Calculated properties

When As1 Ba1 Cu2 O5 (P212121) is calculated with r2SCAN, the shear modulus G is 23 GPa and the Young's modulus is 61 GPa. We ran r2SCAN+rVV10 on Si3C3H (R-3m) and found that its shear modulus G is 76 GPa and its Young's modulus is 183 GPa. We ran r2SCAN+D4 on β-As2Te3 (R-3m) and found that its shear modulus G is 21 GPa and its Young's modulus is 52 GPa. We ran r2SCAN+rVV10 on CuAu-ordered Ga0.5Al0.5As (P-4m2) and found that its shear modulus G is 46 GPa and its Young's modulus is 115 GPa. We ran r2SCAN+rVV10 on Cl8 Rb2 Sr3 (C2/m) and found that its shear modulus G is 5 GPa and its Young's modulus is 13 GPa. When Si2 Ta1 Ti1 (P21/m) is calculated with PBEsol, the shear modulus G is 105 GPa and the Young's modulus is 265 GPa. We ran r2SCAN on Ga1 Mn2 O6 (Pbcn) and found that its shear modulus G is 117 GPa and its Young's modulus is 297 GPa. When Na2Ba4C12H7 (P-3m1) is calculated with r2SCAN+rVV10, the shear modulus G is 47 GPa and the Young's modulus is 115 GPa. We ran r2SCAN on Ga5V4O16(PO4)·H2O (P1) and found that its shear modulus G is 14 GPa and its Young's modulus is 33 GPa. We ran r2SCAN on Ca15 O48 Tc2 Ti15 (P1) and found that its shear modulus G is 102 GPa and its Young's modulus is 256 GPa. We ran r2SCAN+rVV10 on AlSiCN (P3m1) and found that its shear modulus G is 159 GPa and its Young's modulus is 385 GPa. When K2 O5 Ti2 (Pbam) is calculated with r2SCAN, the shear modulus G is 52 GPa and the Young's modulus is 130 GPa. We ran r2SCAN+rVV10 on ordered InW1.5Mo1.5S3 (P-6) and found that its shear modulus G is 25 GPa and its Young's modulus is 64 GPa. As measured, WN (phase not stated) has a Young's modulus of 390 GPa (single crystal). We ran r2SCAN on NbO-type WN and found that its shear modulus G is 245 GPa and its Young's modulus is 603 GPa. Measurements on Au (Fm-3m) find a shear modulus of 27 GPa and a Young's modulus of 77 GPa (298 K, commercial purity). We ran r2SCAN+rVV10 on Au (R-3) and found that its shear modulus G is 12 GPa and its Young's modulus is 36 GPa. We ran r2SCAN+rVV10 on Sn3GeS8 (P-3m1) and found that its shear modulus G is 23 GPa and its Young's modulus is 58 GPa. We ran r2SCAN on MnCo2NiAl4 (R-3m) and found that its shear modulus G is 87 GPa and its Young's modulus is 221 GPa. When Br6 Ca1 Cs2 Sn1 (P21/c) is calculated with r2SCAN+rVV10, the shear modulus G is 8 GPa and the Young's modulus is 21 GPa. When F2 O2 P1 Tl1 (Cmcm) is calculated with r2SCAN+rVV10, the shear modulus G is 10 GPa and the Young's modulus is 27 GPa. When Ba3O2(O2) (P63mc) is calculated with r2SCAN, the shear modulus G is 13 GPa and the Young's modulus is 35 GPa. Experimentally, HgTe (F-43m) has a shear modulus of 14.6 GPa (290 K, Hill average from single-crystal stiffnesses) and a Young's modulus of 39.4 GPa (290 K, Hill average from single-crystal stiffnesses). We ran r2SCAN+rVV10 on cinnabar HgTe (P3121) and found that its shear modulus G is 14 GPa and its Young's modulus is 36 GPa. We ran r2SCAN+rVV10 on As4 Cs1 Ru4 Sr1 (P4/mmm) and found that its shear modulus G is 35 GPa and its Young's modulus is 89 GPa. We ran r2SCAN on TiSn4Ge3O12 (I-42d) and found that its shear modulus G is 25 GPa and its Young's modulus is 64 GPa. When Mo1 Rb1 Se32 Sn30 (P1) is calculated with r2SCAN+rVV10, the shear modulus G is 18 GPa and the Young's modulus is 44 GPa. We ran r2SCAN+rVV10 on Mg4 Ni1 Te4 (R3m) and found that its shear modulus G is 11 GPa and its Young's modulus is 30 GPa. We ran r2SCAN on TaVB2 (Cmcm) and found that its shear modulus G is 233 GPa and its Young's modulus is 552 GPa. We ran r2SCAN on Cr1 O8 Ta2 (Pnma) and found that its shear modulus G is 53 GPa and its Young's modulus is 142 GPa. When Gd8RhTa7O32 (P1) is calculated with r2SCAN, the shear modulus G is 58 GPa and the Young's modulus is 151 GPa. We ran r2SCAN on SrGaThTaN3 (Cmcm) and found that its shear modulus G is 67 GPa and its Young's modulus is 170 GPa. When Li2MgSe2 (P42/nmc) is calculated with r2SCAN+rVV10, the shear modulus G is 22 GPa and the Young's modulus is 56 GPa. We ran r2SCAN on Mg3 O8 P2 (P21/c) and found that its shear modulus G is 48 GPa and its Young's modulus is 123 GPa. We ran r2SCAN+rVV10 on KBaAlTe3 (Pnma) and found that its shear modulus G is 14 GPa and its Young's modulus is 34 GPa.